DFT results

Task: estimate the PET-OMAD-S (machine-learned potential) result for Hg2PBr in P3m1.
Answer: lowest optical phonon at the zone centre (negative if imaginary) 39.80 cm⁻¹

Task: estimate the HSE06@PBE result for InAlO3 in R32 (+1% biaxial strain in the (0001) plane, other dimensions held).
Answer: computed band gap 4.0 eV

Q: What does DFT (LDA) give for Ta2WOs in Fm-3m, #225?
A: The density of states within about 0.2 eV of the Fermi level is 0.269 states/eV per atom and the mean Fermi velocity is 5.243 10⁵ m/s.

Q: What does DFT (LDA) give for ordered Mg0.5Cd0.5Se in P3m1, #156?
A: The volume is 26 Å³ per atom.

Task: estimate the MACE-MPA-0 (machine-learned potential) result for GeWO5 in I4mm, #107.
Answer: lowest optical phonon at the zone centre (negative if imaginary) -165.3 cm⁻¹

Q: What does SevenNet-0+D3(BJ) (machine-learned potential) give for 1T-tin(IV) selenide (-3% uniaxial deformation along [1-100])?
A: The volume is 25 Å³ per atom.
In experiments on unstrained SnSe2 (P-3m1), the volume is 25.64 Å³/atom (diffraction).

Q: What does DFT-PBEsol give for InGaMgO4 in R3m, #160 (+3% (0001) biaxial strain)?
A: The lattice constant a is 3.446 Å, the lattice constant c is 24.62 Å, the density is 5.369 g/cm³, the mean distance to the nearest neighbour is 1.990 Å, the shortest distance from In to its first shell of neighbours is 2.216 Å and the longest distance from In to its first shell of neighbours is 2.245 Å.

Task: estimate the GFN1-xTB (tight binding) result for ordered AlP0.4As0.6 in R3m, #160 (+0.5% (0001) biaxial strain).
Answer: energy relative to the unstrained cell 0.474 meV/atom and mean in-plane stress, positive in tension 0.696 GPa

Task: estimate the EAM (force field) result for CuFe in P-6m2, #187.
Answer: shear modulus (Hill average) 33.38 GPa, Young's modulus (Hill average) 92.46 GPa, elastic constant C11 186.3 GPa, elastic constant C12 138.3 GPa, elastic constant C13 75.45 GPa and elastic constant C33 253.7 GPa

Task: estimate the DFT (r2SCAN) result for OsPb in P213, #198.
Answer: volume 19 Å³ per atom

Q: What does HSE06@PBE give for InAlB2N4 in Pm, #6 (+1% (010) biaxial strain)?
A: The computed smallest direct gap is 1.923 eV.

Task: estimate the DFT-PBEsol result for ordered Ga0.75Al0.25P in P3m1, #156 (+1% uniaxial deformation along [0001]).
Answer: volume 20 Å³ per atom

Task: estimate the DFT-PBEsol result for Y2Hf2O5Se2 in I4/mmm, #139 (under an applied pressure of 4 GPa).
Answer: hole mass (harmonic mean over directions) 0.477 m_e

Q: What does PBE+D3(BJ) give for MgCdZn2S4 in Cm, #8?
A: The computed band gap is 1.9 eV.

Task: estimate the DFT-PBE result for ordered AlP0.75As0.25 in Amm2, #38.
Answer: lattice constant a 3.932 Å, lattice constant b 7.865 Å, lattice constant c 11.12 Å, density 2.663 g/cm³, mean distance to the nearest neighbour 2.395 Å and shortest distance from Al to its first shell of neighbours 2.380 Å

Q: What does DFT-PBE give for NaLi7O4 in P-43m (remark: doubtful)?
A: The hole mass (harmonic mean over directions) is 1.550 m_e.

Task: estimate the DFT-PBEsol result for ordered In0.5Sc0.5N in R3m, #160.
Answer: volume 15 Å³ per atom

Q: What does DFT (LDA) give for Co3NiSi4 in R3 (+2% biaxial strain in the (11-20) plane)?
A: The volume is 11 Å³ per atom.

Task: estimate the DFT (LDA) result for BaSrHf2O6 in P4/mmm, #123 (under an applied pressure of 5 GPa).
Answer: electron effective mass 0.43 electron masses

Task: estimate the DFT (r2SCAN) result for In5Bi in R-3m.
Answer: density of states within about 0.2 eV of the Fermi level 0.271 states/eV per atom

Q: What does PET-OMat-S (machine-learned potential) give for In4Ga2SbAs5 in C2, #5?
A: The volume is 29 Å³ per atom.

Q: What does DFT-PBEsol give for ordered Ga0.5Al1.5O3 in Cm, #8 (remark: doubtful: it includes the strain energy of another functional's geometry)?
A: The formation energy is -2.8 eV per atom.

Q: What does optB86b-vdW give for Cu2Pt in R32, #155?
A: The density of states within about 0.2 eV of the Fermi level is 0.508 states/eV per atom.

Q: What does DFT-PBE give for Sr2TiMnO6 in P4/mmm, #123 (under an applied pressure of 4 GPa) (remark: not the ground state)?
A: The largest spin moment on one atom is 2.596 μB.

Q: What does MACE-MPA-0 (machine-learned potential) give for stannic oxide in Pbca, #61?
A: The volume is 13 Å³ per atom.
In the lab, SnO2 (P42/mnm) shows a volume of 11.92 Å³/atom (diffraction).

Task: estimate the PBE+D3(BJ) result for VMo3S8 in P-6m2, #187 (remark: doubtful).
Answer: density of states within about 0.4 eV of the Fermi level 0.210 states/eV per atom

Q: What does DFT-PBEsol give for GaSiN2 in P63/mmc?
A: The density is 4.642 g/cm³, the mean distance to the nearest neighbour is 1.774 Å, the lattice constant a is 3.088 Å, the lattice constant c is 10.90 Å and the mean distance from the Si site to its 2 nearest neighbours is 1.676 Å.

Q: What does DFT-PBE give for CoNiAl in I4mm (-1.5% uniaxial strain along [110])?
A: The mean transverse strain is 0.514 %.

Q: What does PBE+U give for CsVSe2O6 in Cc, #9?
A: The magnetic moment is 0.2 μB per atom.

Task: estimate the revTPSS result for nickel germanide in P213, #198.
Answer: density of states within about 0.2 eV of the Fermi level 0.381 states/eV per atom

Task: estimate the DFT-PBEsol result for BaSrMn2O6 in P63/mmc, #194 (+3% (0001) biaxial strain, out-of-plane dimension fixed) (remark: not the ground state; doubtful).
Answer: energy relative to the unstrained cell 19.41 meV/atom

Q: What does SevenNet-0 (machine-learned potential) give for KMnH3 in Pm-3m, #221?
A: The bulk modulus is 38 GPa.